First-principles data

1. triclinic As2S3 [P-1]: HSE06+D3 lattice parameter along the a axis 5.794 angstrom, cell parameter along the b axis 8.853 angstrom, cell parameter along the c axis 10.60 angstrom, crystal density 3.176 g/cm^3, mean distance to the closest neighbouring atom 2.251 angstrom, d_min(As–first shell) 2.244 angstrom [measured: a = 5.758, b = 8.717, c = 10.268 Å (single crystal, single-crystal X-ray diffraction, on the paper's own axes); As2S3 (monoclinic, P21/c): density 3.43 g/cm³]
2. trigonal Ti3Si5C8 [P3m1], +1% isotropic strain within the (11-20) plane: HSE out-of-plane strain normal to (11-20) -0.517 %
3. trigonal GaAl3AsSb3 [P3m1], +2% isotropic strain within the (10-10) plane: PET-OMAD-S (machine-learned potential) V/N 28.3 Å³ per atom
4. trigonal W2VTe4Se2 [P3m1]: r2SCAN+rVV10 net spin moment 0.12 μB/atom
5. tetragonal KSrP [P4/nmm]: HSE electron band mass 0.28 m₀
6. monoclinic Zr2Ta2NbCo [C2/m]: MS1 electronic DOS in a window of about ±0.2 eV centered on the Fermi energy 0.725 states/eV per atom
7. Hg2Zn5Se7 [I-4m2]: MACE-MPA-0+D3(BJ) (machine-learned potential) V/N 24.6 Å³ per atom
8. monoclinic La3YAu4Si4 [C2/m]: r2SCAN+SOC (remark: doubtful: it includes the strain energy of another functional's geometry) enthalpy of formation -0.96 eV per atom
9. trigonal CaB2F8 [P-3m1], -0.8% isotropic strain within the (0001) plane: LDA (remark: doubtful: it relaxed to a cell whose proportions differ from the given one's by over 8%) m_h* (harmonic average over directions) 4.891 m₀, E_strained − E_unstrained 0.488 meV per atom, mean in-plane stress σ_∥ (positive = tensile) -0.893 GPa
10. cubic CrH3 [Pm-3m]: HSE net spin moment 0.70 μB/atom
11. C3H5AuClN [P21/m], at 2 GPa: GW (G₀W₀@HSE06) calculated E_g 5.37 eV
12. chalcopyrite CdSiAs2: AM05 V/N 23.9 Å³ per atom